GaSb by PBE → volume 30.0 Å³ per atom
Ta2O5 (110) [Cmmm], 7.3 Å film by MACE-MPA-0 (machine-learned potential) → surface energy 0.55 J/m²
SnPbSe2, sheet by PBE (remark: doubtful: it includes the strain energy of another functional's geometry) → energy of formation -0.45 eV per atom
ZrGeTe4 (110) [Cmc2_1], 7.7 Å film by HSE06@PBE → ionization potential 5.03 eV
Ag3As [P6_3cm], selenium at the arsenic position (Se_As), 1 in 6 by PBEsol → lattice constant a 7.779 Å, lattice constant c 8.228 Å, mean distance from the doped site to its 11 nearest neighbours 2.926 Å, change in volume per atom 0.750 %
PbSnSi2S6 [R3] by PET-OMAD-S (machine-learned potential) → volume 26.4 Å³ per atom
ordered Mg0.5Zn0.5O (001) [I4_1/amd], 6.4 Å film by rigid-ion Morse (force field) → surface energy 1.06 J/m²
BeZnO2 [I-42d], (110) surface, 9.1 Å film by HSE06@PBE → electron affinity 3.36 eV
ordered SbCl1.5I1.5 [P31m] by LDA → energy of formation -0.86 eV per atom
B2NAs [Pm], neutral arsenic-site vacancy (V_As) (site 1 of 3), 24-atom cell, from the pure elements by PBEsol → defect formation energy 2.51 eV
Ni2PtCoSi4 (001) [P2_1/m], 7.7 Å film by optB86b-vdW → work function 5.24 eV
RuReB4 [P-6m2], neutral rhenium-site vacancy (V_Re), 24-atom cell, from the pure elements by r2SCAN → defect formation energy 6.05 eV
zinc-blende BP [F-43m], (110) surface, 6.4 Å film by HSE06 → computed band gap 1.36 eV [measured: bulk BP (F-43m): band gap 2.0 eV (300 K)]
InBiS3 (010) [P2_1/m], 7.7 Å film by PBEsol → computed band gap 1.74 eV [measured: InBiS3 (Pnma): band gap 1.3 eV (film, 500 nm, optical absorption)]
ordered Sc0.8In0.2N [Immm] by r2SCAN → lattice constant a 3.219 Å, lattice constant b 4.544 Å, lattice constant c 16.03 Å
ordered Ga0.5Al0.5InO3 [Cm] by PBE+D3(BJ) (remark: doubtful: it includes the strain energy of another functional's geometry) → energy of formation -1.93 eV per atom
BiCuOTe (100) [P4/nmm], 4.1 Å film by r2SCAN (remark: doubtful: so small a gap may close between the k-points) → computed band gap 0.05 eV [measured: bulk BiCuOTe (P4/nmm): band gap 0.4 eV (optical measurement)]
Pt2PdTiSi3Ge [Pm] by LDA (remark: doubtful: it includes the strain energy of another functional's geometry) → energy of mixing from TiPt3Si3Ge and TiPd3Si3Ge in the Pm structure -6.731 meV/atom
YSc2GaN4 [I4/mmm] by PET-OMAD-S (machine-learned potential) → volume 11.7 Å³ per atom
alpha-quartz SiO2 [P3221], (0001) surface, 10.9 Å film by rSCAN → electron affinity 4.45 eV [measured: SiO2 (amorphous): electron affinity 0.9 eV (298 K)]
ZnK4CSe (11-20) [R3m], 11.1 Å film by PBE → mean distance to the nearest neighbour 2.595 Å, distance between the film's outermost nuclei 8.865 Å, shortest distance between two atoms 1.850 Å
Ga2Al4Se3S3, free-standing 2D crystal by r2SCAN (remark: doubtful: it includes the strain energy of another functional's geometry) → energy of mixing from Ga2SeS and Al2SeS as such sheets -2.538 meV/atom
PtTiSi (001) [Pnma], 14.8 Å film by PBE → work function 4.22 eV
ordered Ta0.25Nb0.75S2 [Cmmm] by PET-MAD-S 1.6 (machine-learned potential) → volume 20.3 Å³ per atom